Calculated properties

Calculations on SmAg4In (F-43m, No. 216) (compare: mixture) with PBEsol (remark: 4f levels left out) yield an electronic band gap from the PBE functional revised for solids (PBEsol) of 0.00 eV.

With r2SCAN, we obtain for half-Heusler MnPtSn (F-43m, No. 216) an E_form of -0.55 eV/atom.

Calculations on LiAg2TaTe4 (I222, No. 23) with r²SCAN+rVV10 yield a volume per atom of 29.0 A^3/atom.

With r²SCAN+rVV10, we obtain for FrLaS2 (P63/mmc, No. 194) a magnetic moment of 0.00 μB/atom.

With r2SCAN, we obtain for Hf2MnCu (P4/mmm, No. 123) a D_calc of 11.41 g/cm^3, an E_compound − E_competing phases of 81 meV per atom, a cohesive energy of 5.05 eV/atom and a DOS at the Fermi level of 0.71 per eV per atom.

Calculations on CsPb2F5 (P-3m1, No. 164) with HSE06 yield a volume per atom of 21.0 A^3/atom.

With r2SCAN, we obtain for ScPtAl (Pnma, No. 62) an E_form of -1.23 eV/atom.

With r2SCAN, we obtain for Cs2AgIrF6 (Fm-3m, No. 225) a D_calc of 6.41 g/cm^3, an E_compound − E_competing phases of 36 meV per atom and a cohesive energy of 3.83 eV/atom.

With PBE, we obtain for CaY3H6 (R-3m) an E_form of -0.59 eV/atom.

With r²SCAN+D4, we obtain for P4S12 (P1) a D_calc of 1.76 g/cm^3 and an E_compound − E_competing phases of 118 meV per atom.

With r²SCAN+U, we obtain for MgV2Cl6 (R3, No. 146) an E_form of -1.74 eV/atom.

Experiment gives Ag3B5O9 (P212121) a volume of 10.33 Å³/atom (293 K, diffraction). Calculations on Ag3B5O9 (P212121, No. 19) with r2SCAN yield a volume per atom of 10.3 A^3/atom.